Ti$_5$W (space group Cmmm, no. 65)
functional: EAM (force field)
volume: 17.4 Å³ per atom

LiBeP (space group P4/nmm, no. 129), under uniaxial strain of -0.75% in the [001] direction
functional: PBEsol+D3(BJ)
volume: 12.0 Å³ per atom
experiment: unstrained LiBeP (P4/nmm): volume 13.15 Å³/atom (diffraction)

Zr$_7$NbPd$_2$ (space group Amm2, no. 38)
functional: PET-MAD-S 1.6 (machine-learned potential)
volume: 20.6 Å³ per atom

B19 TiAu (space group Pmma), -3% biaxial strain in the (100) plane
functional: r²SCAN
volume: 16.2 Å³ per atom
experiment: unstrained TiAu (Pm-3m): volume 17.23 Å³/atom (diffraction)

WAlB$_4$ (space group P6/mmm, no. 191)
functional: HSE
volume: 8.6 Å³ per atom

Li$_2$PdH$_6$ (space group Fm-3m, no. 225)
functional: LDA
volume: 7.5 Å³ per atom

Ti2Ta2Cr (space group P-1)
functional: r²SCAN
volume: 16.2 Å³ per atom

Mg2ZnCdS4 (space group I-4)
functional: GGA-PBEsol
volume: 22.2 Å³ per atom